Computed values

We ran DFT (r2SCAN) on orthorhombic PbCsBr3 [Pnma, #62] (+1.6% strain applied along the [010] axis) (remark: without LO-TO splitting) and found that its highest-frequency Γ mode without LO–TO splitting is 148 1/cm.

When C49 HfSi2 (+1% biaxial strain parallel to (010)) is calculated with r2SCAN+rVV10+SOC, the volume per atom is 16.2 Å³/atom. In the lab, unstrained HfSi2 (Cmcm) shows a volume of 16.23 Å³/atom (diffraction).

We ran PET-OMat-S (machine-learned potential) on ordered NaBeP0.5As0.5 [P-6m2, #187] (remark: without LO-TO splitting) and found that its highest-frequency Γ mode without LO–TO splitting is 614 1/cm.

When α-Bi2SeO5 [Aem2, #39] (-1.6% biaxial strain parallel to (100)) is calculated with r2SCAN+D3(BJ), the volume per atom is 15.5 Å³/atom. Experiment gives unstrained Bi2SeO5 (Aem2) a volume of 15.91 Å³/atom (293 K, diffraction).